1. TaSe2 (P63/mmc): PBE+D3(BJ) N(E) within ~0.2 eV of EF 0.775 states/eV per atom, Drude ħω_p (rms average over x, y and z) 3.228 eV, intraband plasma energy for polarisation parallel to the basal plane 3.555 eV, Drude ħω_p (c-axis component) 2.449 eV, mean ρ0 × λ over crystal directions 15.86 10⁻¹⁶ Ω m², (ρλ)_ab 12.40 10⁻¹⁶ Ω m² [measured: plasma energy 0.746 eV (single crystal, along c, polarised reflectivity), plasma energy 0.746 eV (along c, from the spectral weight below 2,000 cm⁻¹, by infrared reflectivity, on a single crystal)]
2. Ti2GaAl (P4/mmm): DFT (PBE) N(E) within ~0.2 eV of EF 0.816 states/eV per atom
3. HfTaO4 (R-3m): DFT (r2SCAN) N(E) within ~0.2 eV of EF 0.891 states/eV per atom
4. SnNb2S6 (P-3m1): r2SCAN+rVV10 N(E) within ~0.2 eV of EF 0.472 states/eV per atom
5. TiMoS4 (P-6m2): revTPSS (remark: doubtful) N(E) within ~0.2 eV of EF 0.196 states/eV per atom
6. platinum: DFT (r2SCAN) N(E) within ~0.2 eV of EF 1.747 states/eV per atom, mean magnitude of the group velocity on the Fermi surface 4.292 10⁵ m/s
7. LaZn3Si2 (P6/mmm): PBE+rVV10L N(E) within ~0.2 eV of EF 0.459 states/eV per atom
8. ScTaInC (P6_3mc), under biaxial strain of +1.6% in the (0001) plane, other dimensions fixed: DFT (PBEsol) N(E) within ~0.2 eV of EF 0.278 states/eV per atom, strain energy Es 8.492 meV atom⁻¹, mean in-plane normal stress in the tension-positive convention 5.387 GPa
9. Ti4WC5 (R-3m): rev-vdW-DF2 N(E) within ~0.2 eV of EF 0.246 states/eV per atom
10. NiMoP2 (P6_3/mmc), +2.4% strain along [0001], no Poisson relaxation: DFT (PBEsol) N(E) within ~0.2 eV of EF 0.322 states/eV per atom, strain energy Es 8.535 meV atom⁻¹, uniaxial stress (+ tensile, − compressive) 8.188 GPa
11. NbMo (Cmmm), -1% biaxial strain in the (001) plane: SCAN N(E) within ~0.2 eV of EF 0.587 states/eV per atom, mean magnitude of the group velocity on the Fermi surface 8.039 10⁵ m/s, strain energy Es 2.380 meV atom⁻¹, mean in-plane normal stress in the tension-positive convention -2.982 GPa
12. Hf4C3N (R-3m): SCAN N(E) within ~0.2 eV of EF 0.142 states/eV per atom
13. MoWO5 (I4mm), at 9 GPa: DFT (PBE) N(E) within ~0.2 eV of EF 0.396 states/eV per atom
14. Ag2AuSn (Pmm2), using the Ag2CuSn cell parameters: DFT (PBE) N(E) within ~0.2 eV of EF 0.257 states/eV per atom
15. TaMo2S4TeSe, sheet: DFT (PBEsol) N(E) within ~0.2 eV of EF 0.373 states/eV per atom
16. CsBaSb4 (Pm): PBE+D3 N(E) within ~0.2 eV of EF 0.298 states/eV per atom